First-principles data

PdNiIn2Bi [P3m1] was studied in r2SCAN, where its volume per atom equals 20.7 Å^3/atom.
Within MACE-MPA-0 (machine-learned potential), Rb2InCuCl6 [Fm-3m] is found to have a volume per atom of 27.0 Å^3/atom.
Zr6FeSe2 [P-62m] was studied in rVV10, where its volume per atom equals 19.9 Å^3/atom.
Within PBEsol, CuNi [P-3m1, #164] (2/2 SL) is found to have a volume per atom of 10.8 Å^3/atom.
Within PBEsol, CoAu2Ni2 [I4mm, #107] is found to have a volume per atom of 13.1 Å^3/atom.
CuAgIn2Te4 [Pm, #6] (1/1 SL) was studied in HSE06, where its volume per atom equals 32.6 Å^3/atom.
Within PBEsol, TaNbAu6Zn4 [P4/mmm] (2 + 2 superlattice) is found to have a volume per atom of 15.9 Å^3/atom.
Within PET-OMat-S (machine-learned potential), V2MnAl [P42/mmc, #131] is found to have a volume per atom of 12.8 Å^3/atom.
A15 Ta3Sb was studied in PBEsol, where its volume per atom equals 18.0 Å^3/atom. In experiments on it, the volume is 18.24 Å³/atom (diffraction).
Within PET-OMat-S (machine-learned potential), CoGaGe [Pnma, #62] is found to have a volume per atom of 14.9 Å^3/atom.
Within HSE06, rock-salt PbTe [Fm-3m] is found to have a volume per atom of 34.6 Å^3/atom. Measurements on it find a volume of 29.18 Å³/atom (diffraction).
Within r2SCAN, CaAg2 [P6/mmm, #191] is found to have a volume per atom of 23.5 Å^3/atom. Measurements on CaAg2 (Imma) find a volume of 23.05 Å³/atom (diffraction).
Within PET-OMat-S (machine-learned potential), Ta4ReWMnCr [Pmm2] (1 + 1 superlattice) is found to have a volume per atom of 15.8 Å^3/atom.
AgAuAl2S4 [P3m1, #156] (3/3 SL) was studied in PBEsol, where its volume per atom equals 17.8 Å^3/atom.
Within r2SCAN, Ti2PdIrSiGe [Pm, #6] (1/1 SL) is found to have a volume per atom of 15.0 Å^3/atom.
Within PBEsol, GdH3 [P63/mmc] is found to have a volume per atom of 9.6 Å^3/atom. As measured, GdH3 (P-3c1) has a volume of 10.13 Å³/atom (diffraction).
Within SevenNet-0+D3(BJ) (machine-learned potential), InBiV2O8 [I-4, #82] (1/1 SL) is found to have a volume per atom of 12.0 Å^3/atom.
Within HSE06, Ca2La2Zn2Al [R3m, #160] (4/4 SL) is found to have a volume per atom of 29.4 Å^3/atom.
Within r2SCAN+D3(BJ)+SOC, YSiGe [P6/mmm] (2 + 2 superlattice) is found to have a volume per atom of 20.0 Å^3/atom.
Within PET-MAD-S 1.6 (machine-learned potential), Sc2Ag2Cu2InGa [P-4m2] (1 + 1 superlattice) is found to have a volume per atom of 16.9 Å^3/atom.
Within PBEsol, Y2CrFeIn [Pmmm, #47] (1/1 SL) is found to have a volume per atom of 20.5 Å^3/atom.
Within SevenNet-l3i5 (machine-learned potential), Nb2Cu [I4/mcm, #140] is found to have a volume per atom of 16.3 Å^3/atom.
Within SevenNet-0 (machine-learned potential), TaMo4 [I4/m, #87] is found to have a volume per atom of 16.4 Å^3/atom.
TiPtPdAu [I-4m2, #119] was studied in r2SCAN, where its volume per atom equals 15.5 Å^3/atom.
HfZrRu2N4 [P2/m] was studied in PBEsol, where its volume per atom equals 10.3 Å^3/atom.
Within PET-OMat-S (machine-learned potential), LaNiSnSi [Cmcm] is found to have a volume per atom of 20.9 Å^3/atom.
LaZnGa2Ge [I4mm, #107] was studied in r2SCAN, where its volume per atom equals 20.2 Å^3/atom.
CrIr3 [Pm-3m, #221] was studied in LDA, where its volume per atom equals 13.1 Å^3/atom.
GdZn2SiGe [P4/mmm, #123] (1/1 SL) was studied in PBEsol, where its volume per atom equals 17.7 Å^3/atom.
ordered Mo0.5W0.5O3 [P3, #143] (2/2 SL) was studied in r2SCAN, where its volume per atom equals 12.1 Å^3/atom.
Within MACE-MPA-0 (machine-learned potential), AgCuCdSnSe2S2 [C2] (1 + 1 superlattice) is found to have a volume per atom of 25.2 Å^3/atom.
In2Se [R-3m, #166] was studied in PBEsol, where its volume per atom equals 26.3 Å^3/atom.